| crystal | space group | method | remark | result | experiment |
|---|---|---|---|---|---|
| InNi4Y(10-10) surface | P63mc | DFT-r2SCAN | - | NH3 adsorption energy ΔE_ads in the molecular state from r2SCAN -1.04 eV | - |
| AlGaAs2O8 | P-1 | r²SCAN+rVV10 | - | splitting between the lowest and next conduction bands at the conduction band minimum 3.42 eV; closest approach in energy of the top valence band to the next lower band around the VBM 0.55 eV; minimum eigenvalue of the hole effective-mass tensor 1.22 m₀; hole effective mass in the heaviest direction 1.98 m₀; energy separation between the VBM and the opposite-spin valence band edge 0.00 eV; VB1–VB2 splitting at the VBM 0.63 eV | - |
| TiMn4N5 | I4/mmm | DFT-r2SCAN | - | enthalpy of formation -0.85 eV per atom | - |
| Ge | Cmmm | a learned potential, on a structure that the potential relaxed and DFT didn't | - | V_MLIP (MLIP-relaxed geometry, not DFT-relaxed) 22.88 Å^3/atom; MLFF formation energy E_form of the MLFF-optimised structure without DFT re-optimisation 0.159 eV per atom; MLP-predicted formation energy with respect to competing phases for a structure relaxed by the MLP only, without DFT 159 meV/atom | Ge (Fd-3m): volume = 22.64 Å³/atom (298 K, diffraction) |
| Zn2SiO5(211) surface | Imm2 | DFT-r2SCAN | may be polar | surface energy σ 1.06 J/m2 | - |
| Al2Mg13O16 | R-3m | DFT-r2SCAN | - | average volume per atom 9.4 Å^3/atom | - |
| FeCoP | F-43m | DFT-r2SCAN | - | shear modulus 67 GPa; modulus of elasticity in tension 179 GPa | - |
| W6TaFeSe16 | Amm2 | r²SCAN+rVV10 | - | enthalpy of formation -0.58 eV per atom | - |
| CsCuMoTe4 | I-4 | r²SCAN+rVV10 | - | crystallographic density Dx 5.66 g/cm3; ΔE vs. competing phases 77 meV/atom; cohesive energy per atom 3.40 eV per atom | - |
| BeLu2O4 | Pnma | DFT-HSE06 | - | calculated Eg^dir 5.46 eV; calculated band gap with SOC 5.43 eV | - |
| GaCo3Fe2(11-21) surface | P-3m1 | DFT-r2SCAN | - | surface energy σ 2.59 J/m2 | - |
| Ga4Co5Ge | C2/m | DFT-r2SCAN | - | magnetic moment 0.00 μ_B/atom | - |
| Zr3Ge2AsSeS2 | Pmmn | DFT-r2SCAN | - | enthalpy of formation -1.26 eV per atom | - |
| SnSrSe2 | C2/m | r²SCAN+rVV10 | - | average volume per atom 29.0 Å^3/atom | - |
| TaIn2La3Sr2O12 | P-1 | DFT-r2SCAN | - | crystallographic density Dx 6.77 g/cm3; ΔE vs. competing phases 48 meV/atom; cohesive energy per atom 6.16 eV per atom | - |
| AlSc2Cu3O6 | R-3c | DFT-r2SCAN | - | shear modulus 59 GPa; modulus of elasticity in tension 157 GPa | - |
| K2DyReO6 | Fm-3m | PBE0 | - | enthalpy of formation -2.27 eV per atom | - |
| VTaB2 | Pbcm | DFT-r2SCAN | - | average volume per atom 10.2 Å^3/atom | - |
| Ta3Ru | Pm-3n | DFT-r2SCAN | - | bulk modulus K 244 GPa | - |
| Cd3Sb2I6 | P-3m1 | r²SCAN+rVV10 | - | bulk modulus K 19 GPa | - |
| GaZr4Si3 | Cm | DFT-r2SCAN | - | crystallographic density Dx 5.98 g/cm3; ΔE vs. competing phases -4 meV/atom; cohesive energy per atom 5.89 eV per atom; density of states at the Fermi level 0.38 per eV per atom | - |
| RbLa2InO5 | Pnma | DFT-r2SCAN | - | shear modulus 42 GPa; modulus of elasticity in tension 112 GPa | - |
| BaW6O12 | I4/m | DFT-r2SCAN | - | enthalpy of formation -2.16 eV per atom | - |
| NbBiNa2O6(20-25) surface | R3 | DFT-r2SCAN | may be polar | surface energy σ 0.97 J/m2 | - |